Q: What does HSEsol give for C₈H₆N₂O₂S₄ (#2) (at 3 GPa)?
A: The computed band gap is 1.50 eV.

Q: What does PBEsol give for As₂Ba₂MnNNi (#1) (spins parallel)?
A: The computed band gap is 0.00 eV.

Q: What does PBEsol give for Co₄Mn₃Pd (#115) (remark: doubtful)?
A: The computed band gap is 0.00 eV.

Q: What does PBEsol+SOC give for Co₃Mn₂Zn (#164)?
A: The computed band gap is 0.00 eV.

Task: estimate the mBEEF result for CuOs₂Rh₅ (#139).
Answer: computed band gap 0.00 eV

Q: What does HSE06 give for CdS₂SeZn₂ (#160)?
A: The computed band gap is 1.81 eV.

Task: estimate the r2SCAN result for As₃Pd₄Sr₂ (#119) (at 4 GPa).
Answer: computed band gap 0.00 eV

Q: What does r2SCAN give for ordered SrZn₂Ge₀.₅Si₁.₅ (#115) (+1% biaxial strain in the (001) plane)?
A: The computed band gap is 0.00 eV.

Task: estimate the HSE06 result for ordered Ba₀.₅Sr₀.₅AgO₄ (#1) (on the lattice of BaSrCu2O8).
Answer: computed band gap 2.19 eV

Q: What does HLE17 give for Cu₂GeS₃ (#44)?
A: The computed band gap is 0.19 eV.
In experiments on Cu2GeS3 (Cc), the band gap is 1.59 eV (exciton photoluminescence).

Task: estimate the TM result for Mo2CrRuN4 (P-3m1).
Answer: computed band gap 0.00 eV

Q: What does HSE06 give for C₆GeSi₅ (#156)?
A: The computed band gap is 0.00 eV.

Task: estimate the GW (G0W0@r2SCAN) result for Bi₂O₆PbZn (#146).
Answer: computed band gap 2.34 eV

Q: What does r2SCAN+rVV10 give for NTe (P-6m2)?
A: The computed band gap is 0.00 eV.

Task: estimate the PBEsol result for ordered SnS₀.₂₅Se₀.₂₅Te₀.₅ (#65) (at 1 GPa).
Answer: computed band gap 0.00 eV

Task: estimate the HSE06+D3(BJ) result for C₆H₈N₂S₂ (#14) (at 4.5 GPa).
Answer: computed band gap 1.93 eV

Task: estimate the vdW-DF2 result for CoGeNb (#62) (+1.5% uniaxial strain along [001]).
Answer: computed band gap 0.00 eV

Task: estimate the PBE0 result for LiNbO3-type O₃SnZn (-0.75% biaxial strain in the (11-20) plane).
Answer: computed band gap 3.91 eV
In the lab, unstrained O3SnZn (R3c) shows a band gap of 3.4 eV.

Q: What does r2SCANh give for hexagonal Al₄C₄Si (+1% uniaxial strain along [0001])?
A: The computed band gap is 2.01 eV.
Measurements on unstrained Al4C4Si (hexagonal wurtzite-type Al4C4Si, P63mc) find a band gap of 2.5 eV (phase modulated spectroscopic ellipsometry).

Q: What does PBEsol give for Cu4ZnSn (P-1) (remark: doubtful: it relaxed to a cell whose proportions differ from the given one's by over 8%)?
A: The computed band gap is 0.00 eV.

Q: What does HSE06 give for SrYMg4Pt2 (Amm2) (-1% uniaxial strain along [100])?
A: The computed band gap is 0.00 eV.

Q: What does HSE06 give for Pb₃S₅Zn₂ (#160)?
A: The computed band gap is 1.52 eV.

Task: estimate the DSH result for H₆PdSr (#166) (on the lattice of SrNiH6).
Answer: computed band gap 2.79 eV

Q: What does r2SCAN+SOC give for AlAu₆Zr (#123)?
A: The computed band gap is 0.00 eV.

Q: What does vdW-DF2 give for VPtSe3Te (Pm)?
A: The computed band gap is 0.00 eV.

Task: estimate the r2SCAN result for Bi₇Cu₄Ni₂Sn (#6).
Answer: computed band gap 0.00 eV

Task: estimate the HSE12s result for WRu3CoSi5 (P4mm) (-1.2% biaxial strain in the (001) plane).
Answer: computed band gap 0.00 eV

Q: What does HSE06 give for ordered Mg₀.₅Cd₀.₂₅Hg₀.₂₅Te (#82) (+1.5% biaxial strain in the (001) plane)?
A: The computed band gap is 1.82 eV.

Task: estimate the HSE06 result for N₈Ti₃Y₅ (#166).
Answer: computed band gap 0.00 eV

Q: What does r2SCAN give for MgMnO3 (Cmcm) (remark: not the ground state)?
A: The computed band gap is 1.17 eV.

Task: estimate the RS-DDH+SOC result for AuK₃Na₂O₂Te (#115) (+2% biaxial strain in the (001) plane, other dimensions held).
Answer: computed band gap 3.50 eV

Task: estimate the HSE06 result for Al₄CaIrSi₂ (#123) (+1.2% shear strain between [100] and [001]).
Answer: computed band gap 0.00 eV